Task: estimate the DFT-PBEsol result for a monoclinic indium germanate(110) slab (10.5 Å film).
Answer: electron affinity 5.76 eV

Q: What does DFT (LDA) give for the point defect Sb(Si) in SiC (silicon carbide) in I4̄m2 (under +0.5% of biaxial strain in the (001) plane, 1 in 16) (remark: doubtful: it includes the strain energy of another functional's geometry)?
A: The substitution energy is 4.22 eV.

Q: What does PET-MAD-S 1.6 (machine-learned potential) give for CsRbZrF6 in P3m1?
A: The volume is 18.5 Å³ per atom.

Task: estimate the LAK result for Al4Hf2C5 in C2/m.
Answer: density of states within about 0.4 eV of the Fermi level 0.128 states/eV per atom

Task: estimate the DFT-r2SCAN result for zinc-blende copper(I) chloride.
Answer: shear modulus (Hill average) 9.23 GPa, Young's modulus (Hill average) 26.26 GPa, elastic constant C11 64.02 GPa, elastic constant C12 53.35 GPa, elastic constant C44 13.31 GPa and Poisson's ratio (Hill average) 0.423
As measured, CuCl (F-43m) has a shear modulus of 8.9 GPa, a Young's modulus of 24.8 GPa, a C11 of 45.4 GPa (sphalerite), a C12 of 36.2 GPa (sphalerite, 300 K), a C44 of 13.6 GPa (single crystal, 300 K) and a Poisson's ratio of 0.396 (zincblende, Hill average from single-crystal stiffnesses, ultrasonic pulse).

Task: estimate the DFT-PBE result for PbCd₅Se₂S₃Te in Cm.
Answer: electron effective mass 0.30 electron masses

Task: estimate the PBE+D3(BJ) result for GaB₂N₂As in Cm.
Answer: theoretical band gap 0.24 eV

Task: estimate the DFT-PBEsol result for the point defect P(In)⁰ in In₂PAs in I4̄2d (32-atom cell, from the pure elements).
Answer: formation energy 2.07 eV

Q: What does r2SCAN+rVV10 give for the point defect Cu(Co) in CoCl₂ (cobalt chloride) in C2/m (1 in 12)?
A: The theoretical widest gap near the Fermi level is 1.091 eV and the theoretical gap between filled and empty levels is 0.379 eV.
Experimentally, undoped CoCl2 (R-3m) has an optical gap of 3.35 eV (single crystal, charge-transfer absorption edge).

Task: estimate the BLYP result for Hf₂ZrTiN₄ in C2/m.
Answer: density of states within about 0.4 eV of the Fermi level 0.385 states/eV per atom

Task: estimate the DFT-PBEsol result for a NiAs-type nickel bismuthide(101̄0) slab in P6₃/mmc (14.2 Å film).
Answer: mean distance to the nearest neighbour 2.607 Å, distance between the film's outermost nuclei 12.78 Å and shortest distance between two atoms 2.537 Å

Q: What does DFT-r2SCAN give for the (110) surface of zinc-blende InSb in F-43m (4.7 Å film)?
A: The theoretical smallest direct gap is 1.563 eV.
Experiment gives bulk InSb (sphalerite, F-43m) a band gap of 0.18 eV (at Γ).